Compound	Space group	Case	Functional	Result	experimental value
PrVO4	I41/a	-	r2SCAN+U	atomic volume 13.1 A^3/atom	-
Rb₂TeO₃	P3̄, trigonal	-	DFT-r2SCAN	bulk modulus B_0 24 GPa	-
AgHg₂InS₄	I4̄2m, tetragonal	-	DFT-r2SCAN	rigidity modulus 15 GPa; Young's modulus E 40 GPa	-
Cu₂GeSe₃	Pnma, orthorhombic	-	DFT-HSE06	atomic volume 22.6 A^3/atom	Cu2GeSe3 (Cc): volume = 21.48 Å³/atom (293 K, diffraction)
Na₂TlW₂Mo₂O₁₂	Pmma, orthorhombic	-	DFT-r2SCAN	density 7.12 g/cm³; energy above the lowest-energy combination of other phases 56 meV atom⁻¹; atomization energy per atom 5.56 eV atom⁻¹; density of states at the Fermi level 0.21 per eV per atom	-
KHoS₂	R3̄m, rhombohedral	carriers: electrons	PBEsol, with HSE06's band energies	conduction-band density-of-states mass from the HSE06 band structure 1.34 m_0	-
Hf₁₁Fe₂₅Ge₁₂	P4/mmm, tetragonal	-	DFT-r2SCAN	atomic volume 13.0 A^3/atom	-
Zn₄MoO₅	P4₂/mmc, tetragonal	temperature: 300	Boltzmann equation in r2SCAN+U	mean phonon Γ/ω at room temperature (r2SCAN+U BTE) 0.75 %; relative contribution of phonon coherences to the lattice thermal conductivity at room temperature (BTE, r2SCAN+U) 1.89 %	-
AuGa	Pnma	(110) surface	DFT-PBEsol	surface energy γ 0.94 J m-2	-
MnCu₃	I4/mmm, tetragonal	-	DFT-PBEsol	ρ_el-ph (T = 300 K, lowest-resistivity direction) 11.01 micro-ohm cm; magnitude of the mean phonon-limited current spin polarization 0.00 %; max. current spin polarization P_max over all directions (e–ph scattering only) 0.00 %	-
ThZr₂N₄	Fd3̄m, cubic	-	r2SCANh	calculated direct band gap 1.97 eV; density 7.46 g/cm³; energy above the lowest-energy combination of other phases 45 meV atom⁻¹	-
ordered Sr₀.₅Ca₁.₅AlGeO₆	P4̄m2, tetragonal	-	r2SCAN+rVV10, from the Fermi surface	mean plasma energy ħω_p 2.53 eV	-
SrLaVO₅	P2₁/c, monoclinic	-	DFT-r2SCAN	bulk modulus B_0 77 GPa	-
Be₂AlSi₃O₅N₃	Pm, monoclinic	-	DFT-r2SCAN	bulk modulus B_0 197 GPa	-
Os15PdSi16	R3	-	r2SCAN, at 300 K with vibrations	r2SCAN volume at room temperature including vibrational effects 13.54 A^3/atom	-
ZnBe₃Te₄	Cm, monoclinic	-	DFT-r2SCAN	atomic volume 24.1 A^3/atom	-